Within PBE, alpha-quartz SiO<sub>2</sub> is found to have a c<sub>33</sub> of 89.29 GPa, a c<sub>44</sub> of 52.09 GPa, a polycrystalline P-wave velocity of 5.910 km/s, a S-wave velocity of the polycrystalline material of 4.100 km/s and a Debye temperature Θ<sub>D</sub> from the average sound velocity of 559.1 K. As measured, SiO2 (P3121) has a C33 of 105.9 GPa (α quartz, single crystal), a C44 of 58 GPa (α quartz, single crystal), a longitudinal speed of sound of 5900 m/s (quartz), a transverse speed of sound of 4.09 km/s (295 K, Voigt-Reuss-Hill average of measured elastic constants) and a Debye temperature of 560 K (quartz, single crystal, low-temperature limit).

Within LDA, SnGe<sub>2</sub>SeTe<sub>2</sub> (P3m1, No. 156) is found to have a harmonic mean of the directional hole effective masses of 0.095 m_e.

Within PBEsol, FeCoPtNi (Pmmm, No. 47) (uniaxial [001] strain of +1.6%, laterally clamped) is found to have a density of states within about 0.2 eV of the Fermi energy of 0.732 states/eV per atom, a DOS spin polarization near E<sub>F</sub> of -48.11 %, a max. atomic spin moment m<sub>s</sub> of 2.903 Bohr magnetons and an E(ε) − E(0) of 2.823 meV per atom.

ordered Si<sub>0.5</sub>Ge<sub>0.5</sub> (P3m1, No. 156) was studied in r²SCAN, where its effective mass of electrons equals 0.28 m_e.

GaAl<sub>2</sub>B<sub>3</sub>N<sub>6</sub> (P3m1, No. 156) (under 2 GPa) was studied in r2SCAN+rVV10, where its volume strain ε<sub>V</sub> equals -1.188 %.

fluorite-type PtAl<sub>2</sub> (Fm-3m, No. 225) (-2% isotropic strain within the (001) plane) was studied in PBE, where its softest optical mode frequency at q = 0 (negative if unstable) equals 234.4 cm^-1.

Sc<sub>2</sub>YInO<sub>6</sub> (R3, No. 146) (+1% isotropic strain within the (0001) plane) was studied in LDA, where its effective mass of electrons equals 0.52 m_e.

ordered AlP<sub>0.75</sub>As<sub>0.25</sub> (Amm2, No. 38) (+1% isotropic strain within the (001) plane) was studied in GLLB-SC, where its harmonic mean of the directional hole effective masses equals 0.352 m_e.

InAl2Sb2As (P3m1) was studied in PET-OMat-S (machine-learned potential), where its Hill shear modulus equals 26.72 GPa, its aggregate Young's modulus Y (VRH) equals 67.73 GPa, its c<sub>11</sub> equals 89.48 GPa, its c<sub>12</sub> equals 30.79 GPa, its c<sub>13</sub> equals 25.16 GPa and its c<sub>33</sub> equals 95.39 GPa.

Within PBE+D3(BJ), ordered W<sub>0.5</sub>Mo<sub>0.5</sub>S<sub>2</sub> (P-6m2, No. 187) is found to have a Hill shear modulus of 47.67 GPa, an aggregate Young's modulus Y (VRH) of 114.7 GPa, a c<sub>11</sub> of 243.0 GPa, a c<sub>12</sub> of 54.40 GPa and a c<sub>13</sub> of 10.90 GPa.

InAgTi<sub>2</sub>O<sub>6</sub> (I-42m, No. 121) was studied in MACE-MPA-0+D3(BJ) (machine-learned potential) (remark: without LO-TO splitting), where its highest Γ-point phonon frequency equals 782 cm^-1.

Within SevenNet-0 (machine-learned potential), AuAgIn (P6<sub>3</sub>/mmc, No. 194) is found to have a volume per atom of 19.6 Å³/atom.